Computed values

In the lab, Cd0.6Mg0.4Te (alloy, F-43m) shows a band gap of 2.35 eV (film, 5 K). According to hybrid DFT (HSE06), a (100) slab of Mg$_{2}$Cd$_{3}$Te$_{5}$ (C2) (slab thickness = 20.4 Å) has a theoretical minimum direct band gap of 1.731 eV.
At the hybrid DFT (HSE06) level, a (110) slab of Cs$_{3}$BP$_{2}$ (C2/c) (slab thickness = 6.6 Å) shows a theoretical minimum direct band gap of 1.593 eV.
According to HISS, a two-dimensional structure of Mo$_{3}$S$_{2}$Se$_{3}$Te (Cm) (1 ML) has a theoretical minimum direct band gap of 1.956 eV and a hole eff. mass (directional harmonic avg.) of 0.537 m_e.
According to hybrid DFT (HSE06), a (11-20) slab of FrZnAs (P-6m2) (slab thickness = 10.6 Å) has a theoretical minimum direct band gap of 1.491 eV.
According to hybrid DFT (HSE06), In$_{2}$AlPAs$_{2}$ (I-4m2) has a theoretical minimum direct band gap of 1.438 eV.
According to HISS, a two-dimensional structure of HfZrS$_{2}$Te$_{2}$ (Cm) (N = 2 layers) has a theoretical minimum direct band gap of 0.963 eV.
According to HISS, the (010) surface of BaAg2GeS4 (I222) (10.3 Å film) has a theoretical minimum direct band gap of 2.652 eV.
At the HSE06+D3 level, a two-dimensional structure of Mo$_{3}$S$_{3}$SeTe$_{2}$ (Cm) (N = 2 layers) shows a theoretical minimum direct band gap of 1.079 eV and a hole eff. mass (directional harmonic avg.) of 0.953 m_e.
According to HISS, a (010) slab of InAl$_{2}$N$_{3}$ (Imm2) (slab thickness = 14.6 Å) has a theoretical minimum direct band gap of 3.493 eV.
According to WC, a (001) slab of pyrite-type SiN$_{2}$ (slab thickness = 8.9 Å) has a theoretical minimum direct band gap of 3.401 eV.
According to hybrid DFT (HSE06), a (010) slab of In$_{5}$P$_{2}$As$_{2}$Sb (Cm) (slab thickness = 8.6 Å) has a theoretical minimum direct band gap of 1.609 eV.
At the DFT (PBEsol) level, a (11-20) slab of MgHgZn$_{2}$Te$_{4}$ (P3m1) (slab thickness = 11.0 Å) shows a theoretical minimum direct band gap of 1.405 eV.
According to mTASK, a (110) slab of Hf$_{2}$FePtSb$_{2}$ (I-42d) (slab thickness = 10.9 Å) has a theoretical minimum direct band gap of 0.330 eV.
According to hybrid DFT (HSE06), a (010) slab of CsRbPb$_{2}$Bi$_{2}$ (Imm2) (slab thickness = 10.5 Å) has a theoretical minimum direct band gap of 0.805 eV.
According to rVV10, a two-dimensional structure of InGaSe$_{3}$ (Cmc2$_{1}$) (N = 2 layers) has a theoretical minimum direct band gap of 0.821 eV.
According to hybrid DFT (HSE06), a (010) slab of Na$_{2}$TlAs (P2$_{1}$/m) (slab thickness = 6.8 Å) has a theoretical minimum direct band gap of 1.186 eV.